Lattice constant a: theory against experiment

### LiMnGaF6 (P321)
| source | value | notes |
|---|---|---|
| expt. | 8.638 Å | crystal structure determination |
| PBE+U | 8.787 Å | calculated |

### NaSb3F10 (P63)
| source | value | notes |
|---|---|---|
| expt. | 8.285 Å | diffraction |
| DFT-PBE | 8.405 Å | calculated |

### In2Bi (P6/mmm)
| source | value | notes |
|---|---|---|
| expt. | 5.5 Å | C32, disordered |
| DFT-PBE | 5.614 Å | calculated |

### PdHg (P213)
| source | value | notes |
|---|---|---|
| expt. | 5.22 Å | FeSi type (B20) |
| DFT-r2SCAN | 5.253 Å | calculated |
| DFT-PBE | 5.316 Å | calculated |

### LaCo4B4 (P42/n)
| source | value | notes |
|---|---|---|
| expt. | 7.151 Å | 298 K |
| DFT-PBE | 7.115 Å | calculated |
| DFT-r2SCAN | 7.09 Å | calculated |

### CuV2S4 (Fd-3m)
| source | value | notes |
|---|---|---|
| expt. | 9.824 Å | spinel |
| expt. | 9.804 Å | spinel |
| expt. | 9.808 Å | spinel |
| DFT-HSE06 | 9.922 Å | calculated |
| DFT-PBEsol | 9.706 Å | calculated |
| DFT-r2SCAN | 9.857 Å | calculated |

### Ba2Zn3As2O2 (I4/mmm)
| source | value | notes |
|---|---|---|
| expt. | 4.22 Å | - |
| DFT-PBEsol | 4.143 Å | calculated |

### D024 TiPt3
| source | value | notes |
|---|---|---|
| expt. | 5.52 Å | D0_24 |
| DFT-r2SCAN | 5.551 Å | calculated |
| DFT-PBEsol | 5.52 Å | calculated |

### GdFeSi (P4/nmm)
| source | value | notes |
|---|---|---|
| expt. | 4.007 Å | polycrystal, powder X-ray diffraction |
| expt. | 4.001 Å | PbFCl type |
| DFT-PBEsol | 3.989 Å | calculated |

### tetragonal Na3PS4 (P-421c)
| source | value | notes |
|---|---|---|
| expt. | 6.952 Å | tetragonal, diffraction |
| DFT-PBE | 7.004 Å | calculated |
| DFT-r2SCAN | 6.925 Å | calculated |
| DFT-HSE06 | 6.974 Å | calculated |

### SrNi2As2 (I4/mmm)
| source | value | notes |
|---|---|---|
| expt. | 4.154 Å | ThCr2Si2-type tetragonal, 300 K |
| expt. | 4.137 Å | ThCr2Si2-type tetragonal, single crystal, 124 K, single-crystal x-ray diffraction |
| expt. | 4.148 Å | ThCr2Si2-type collapsed tetragonal, single crystal, 300 K, single-crystal XRD |
| DFT-r2SCAN | 4.087 Å | calculated |
| DFT-PBE | 4.155 Å | calculated |
| DFT-PBEsol | 4.117 Å | calculated |

### Pa (I4/mmm)
| source | value | notes |
|---|---|---|
| expt. | 3.92 Å | bc tetragonal |
| expt. | 3.921 Å | α, 298 K |
| expt. | 3.929 Å | α, tetragonal |
| DFT-PBEsol | 3.863 Å | calculated |
| DFT-r2SCAN | 3.929 Å | calculated |